Calculated properties

monoclinic Ga₃GeTa₄V₄ [P2/m, no. 10]
functional: DFT-r2SCAN
S-wave velocity of the polycrystalline material: 3.214 km/s
θD^el: 430.4 K

rhombohedral Al₂As₂Ga₄N₃P [R3, no. 146]
functional: SevenNet-l3i5 (machine-learned potential)
ΔEf: -0.3 eV per atom

rhombohedral FeLiO₆Ti₂ [R3, no. 146]
functional: MACE-MPA-0 (machine-learned potential)
remark: not the ground state
mean atomic volume: 10 Å³ per atom

Mg14CuBi [P-6m2], Li substituting for Mg (next to 12 Mg), 1 in 28
functional: DFT-HSE06
ΔE_sub: -0.2 eV

rhombohedral potassium iododichloride [R3̄m, no. 166], neutral Hᵢ center, 28-atom cell, from the pure elements
functional: r²SCAN+rVV10
remark: doubtful: it includes the strain energy of another functional's geometry
energy of formation: 0.3 eV

triclinic O₈PbSn₅ [P1̄, no. 2]
functional: M06-HF
calculated electronic band gap: 7.5 eV

tetragonal MoO₆Sr₂Ti [P4/mmm, no. 123]
functional: DFT-r2SCAN
lattice parameter a: 5.582 angstrom
lattice parameter c: 3.923 angstrom
calculated density: 5.639 g/cm³
mean nearest-neighbour distance: 2.127 angstrom
average distance d_avg from Mo to the 6 nearest atoms: 1.975 angstrom

Cu3Au-type Ni₃Sn
functional: HISS
D(E) averaged from about 0.4 eV below to about 0.4 eV above EF: 0.421 states/eV per atom

orthorhombic BiSbTe₃ [Pmn2₁, no. 31], Zr(Bi) center (6-fold site), 1 in 8
functional: BEEF-vdW
calculated largest eigenvalue gap in the neighborhood of the Fermi level: 0.488 eV
calculated energy gap between occupied and unoccupied states: 0.000 eV

rhombohedral Co₃Hf₂Sc₂ [R3̄m, no. 166]
functional: DFT-PBEsol
remark: without LO-TO splitting
ω_max(Γ): 262 cm^-1

monoclinic AlGeSc [C2/m, no. 12], (100) surface, 12.3 Å film
functional: DFT-r2SCAN
electron work function: 3.5 eV

trigonal ordered InTe₀.₅Se₀.₅ [P3̄m1, no. 164], 2D form, 2 layers
functional: r²SCAN+D3(BJ)
mean nearest-neighbour distance: 2.741 angstrom
distance between the outermost atomic planes: 14.32 angstrom
mean interlayer distance: 9.022 angstrom

rhombohedral CoGe₂PdSi₂ [R3m, no. 160]
functional: DFT-PBEsol
D(E) averaged from about 0.4 eV below to about 0.4 eV above EF: 0.277 states/eV per atom

orthorhombic GaIn₅P₄Sb₂ [C222, no. 21], neutral Pᵢ center, 24-atom cell
functional: DFT-r2SCAN
displacement d_max of the most displaced host atom: 0.532 angstrom

orthorhombic MoS₄Ta [Amm2, no. 38]
functional: MGGAC
D(E) averaged from about 0.4 eV below to about 0.4 eV above EF: 0.336 states/eV per atom

AlB4P3As2 [R3m]
functional: DFT-r2SCAN
lattice parameter a: 3.396 angstrom
lattice parameter c: 42.39 angstrom

Ca5Au4Ge [P4/mmm], (110) surface, 10.0 Å film
functional: r²SCAN+SOC
electron work function: 3.0 eV

orthorhombic Li₃NpO₄ [Fmmm, no. 69]
functional: PBEsol+SOC
remark: doubtful: the moment doesn't fit the electron count, so bands are partly filled on this k-mesh
calculated largest eigenvalue gap in the neighborhood of the Fermi level: 1.386 eV
calculated energy gap between occupied and unoccupied states: 0.000 eV

FrLiZnPo2 [I-4m2], (100) surface, 9.1 Å film
functional: SG4
E_vac − E_CBM: 3.2 eV

zincblende gallium mononitride [F4̄3m, no. 216]
functional: DFT-r2SCAN
calculated largest eigenvalue gap in the neighborhood of the Fermi level: 2.123 eV
calculated energy gap between occupied and unoccupied states: 2.123 eV
measured: band gap 3.3 eV (cubic)

Y4RuPt3 [P4/mmm], (110) surface, 7.3 Å film
functional: r²SCAN+SOC
remark: doubtful
D(E) averaged from about 0.2 eV below to about 0.2 eV above EF: 0.739 states/eV per atom

InO₄Ru, (001)-cut slab, about 8 Å thick (on the ordered crystal's own axes), with Se for the outermost O
functional: DFT-r2SCAN
electron work function: 5.5 eV

orthorhombic Al₂Pd [Pnma, no. 62]
functional: DFT (LDA)
D(E) averaged from about 0.4 eV below to about 0.4 eV above EF: 0.249 states/eV per atom

Rb3VCO8 [Cm], neutral O vacancy (site 4 of 6), 26-atom cell
functional: DD-RSH-CAM
calculated largest eigenvalue gap in the neighborhood of the Fermi level: 5.357 eV
calculated energy gap between occupied and unoccupied states: 5.357 eV

rhombohedral ordered Cs₁.₅Na₁.₅As [R3̄m, no. 166], Mg(Na) center, 1 in 12
functional: DFT-r2SCAN
lattice parameter a: 6.815 angstrom
lattice parameter c: 24.80 angstrom
mean dopant–neighbour distance over the 2 closest atoms: 2.510 angstrom
lattice volume change on a per-atom basis: 1.805 %

InAl2C [P63/mmc]
functional: DFT-HSE06
remark: doubtful: it includes the strain energy of another functional's geometry
ΔEf: 0.0 eV per atom

Sc2SnAs [R-3m]
functional: DFT-HSE06
D(E) averaged from about 0.4 eV below to about 0.4 eV above EF: 0.291 states/eV per atom

tetragonal ordered Hf₀.₈Ti₀.₂N [I4/m, no. 87], (001) surface, 4.5 Å film
functional: DFT-PBEsol
electron work function: 2.9 eV

monoclinic ordered Zr₀.₅Ti₀.₅Se₂ [P2/m, no. 10], substitutional vanadium impurity at the Zr site, 1 in 4
functional: r²SCAN+rVV10
D(E) averaged from about 0.4 eV below to about 0.4 eV above EF: 0.251 states/eV per atom
spin polarization ratio near the Fermi energy: 42.00 %
net spin magnetisation per cell: 1.46 Bohr magnetons
maximum spin magnetic moment on a single atom: 1.529 Bohr magnetons

rhombohedral ordered PbSe₀.₅Te₀.₅ [R3m, no. 160], (112̄0) surface, 8.7 Å film
functional: HSEsol
calculated electronic band gap: 1.8 eV
measured: bulk PbSe0.5Te0.5 (alloy, Fm-3m): band gap 0.3 eV (300 K, optical gap)

Cd3SeTe2 [P2], neutral Se-on-Te antisite (site 1 of 3), 24-atom cell, from the pure elements
functional: DFT-r2SCAN
energy of formation: -0.3 eV

orthorhombic InTi₂ [Cmcm, no. 63], (010) surface, 14.4 Å film
functional: DFT-r2SCAN
electron work function: 4.2 eV